Computed values

## Al<sub>5</sub>Ti [Cm, No. 8]
GGA-PBEsol results
density of states N(E) averaged over approximately E<sub>F</sub> ± 0.2 eV: 0.515 states/eV per atom
Drude ħω_p (rms average over x, y and z): 5.303 eV
mean ρ<sub>0</sub> × λ over crystal directions: 11.41 10⁻¹⁶ Ω m²

## Al<sub>3</sub>Ga<sub>5</sub>Sb<sub>8</sub> [Amm2, No. 38]
GGA-PBEsol results
formation energy per atom: -0.12 eV/atom

## ThHfF<sub>8</sub> [I-4m2, No. 119]
PET-MAD-S 1.6 (machine-learned potential) results
formation energy per atom: -4.22 eV/atom

## Zn<sub>3</sub>HfMg<sub>2</sub> [P4/mmm, No. 123]
MS1 results
atomic volume: 17.2 Å³ per atom

## Mg5ZnS3Se3 [R3]
GGA-PBEsol results
formation energy per atom: -1.20 eV/atom

## Hg<sub>2</sub>LiBSe<sub>4</sub> [I-4, No. 82]
r2SCAN meta-GGA results
formation energy per atom: -0.44 eV/atom

## MgCaS<sub>2</sub> [Cmcm, No. 63]
revTPSS results
conduction-band effective mass: 0.57 m₀

## beta-Ga<sub>2</sub>O<sub>3</sub>, [010] axis strained uniaxially by +2%
GGA-PBEsol results
atomic volume: 10.7 Å³ per atom
measured: unstrained Ga2O3 (C2/m): volume 10.44 Å³/atom (273 K, diffraction)

## Sc<sub>4</sub>Ba<sub>3</sub>O<sub>9</sub> [R-3, No. 148]
r2SCAN meta-GGA results
directionally averaged hole effective mass (harmonic mean): 1.384 m₀

## RbCsBr<sub>2</sub>F<sub>2</sub> [I4mm, No. 107], at 1 GPa
DFT-LDA results
atomic volume: 25.6 Å³ per atom

## InCdF3 [Pm-3m]
PET-MAD-S 1.6 (machine-learned potential) results
remark: without LO-TO splitting
highest phonon wavenumber at q = 0 (without LO–TO splitting): 433 cm⁻¹

## AlB<sub>3</sub>As<sub>4</sub> [R3m, No. 160], at 4 GPa
HSE06 hybrid DFT results
atomic volume: 15.2 Å³ per atom

## Zn<sub>4</sub>MgSe<sub>3</sub>Te<sub>2</sub> [R3m, No. 160], -1% biaxial strain parallel to (0001)
r²SCAN+rVV10 results
atomic volume: 25.2 Å³ per atom

## Ga<sub>2</sub>Tl<sub>2</sub>Se<sub>3</sub>Te [R3m, No. 160], +1.6% biaxial strain parallel to (0001)
rVV10 results
lowest optical-branch frequency at the BZ center (negative for an imaginary mode): 17.44 cm⁻¹

## In<sub>4</sub>Se<sub>3</sub>S [R3m, No. 160], +2% biaxial strain parallel to (0001)
HSE06+D3(BJ) results
calculated energy band gap: 0.87 eV

## In<sub>2</sub>Pd [P4/mmm, No. 123]
r2SCAN meta-GGA results
atomic volume: 21.3 Å³ per atom

## La3CuSnSe7 [P63]
DD-RSH-CAM results
calculated energy band gap: 2.52 eV

## half-Heusler PtTiGe [F-43m, No. 216], [110] axis strained uniaxially by +0.75%
GW (G₀W₀@HSE06) results
calculated direct band gap: 2.355 eV

## PbCa<sub>4</sub>Te<sub>5</sub> [I4/mmm, No. 139], sheared by +1.8% between the [100] and [001] axes
HSE06 hybrid DFT results
calculated direct band gap: 1.717 eV
E<sub>strained</sub> − E<sub>unstrained</sub>: 0.592 meV per atom
shear component of the stress tensor: 0.319 GPa

## InAg<sub>2</sub>Au [I4/mmm, No. 139]
GGA-PBEsol results
bulk modulus K: 115 GPa

## ReCaF<sub>6</sub> [R-3, No. 148]
optB88-vdW results
remark: doubtful: it includes the strain energy of another functional's geometry
formation energy per atom: -2.91 eV/atom

## Ga<sub>7</sub>InSe<sub>6</sub>S<sub>2</sub> [P3m1, No. 156], [11-20] axis strained uniaxially by -2%
r²SCAN+D3(BJ) results
a-axis length: 3.737 Å
c lattice constant: 32.27 Å
crystallographic density D<sub>x</sub>: 4.917 g/cm3
⟨d<sub>NN</sub>⟩: 2.435 Å
smallest first-neighbour distance of gallium: 2.360 Å
maximum distance from Ga to its first-shell neighbors: 2.604 Å

## Sn<sub>2</sub>LiNaI<sub>6</sub> [R3, No. 146]
PET-MAD-S 1.6 (machine-learned potential) results
formation energy per atom: -1.02 eV/atom

## TiHf<sub>5</sub>S<sub>6</sub> [P-62m, No. 189], -1% biaxial strain parallel to (0001)
GGA-PBEsol results
atomic volume: 16.1 Å³ per atom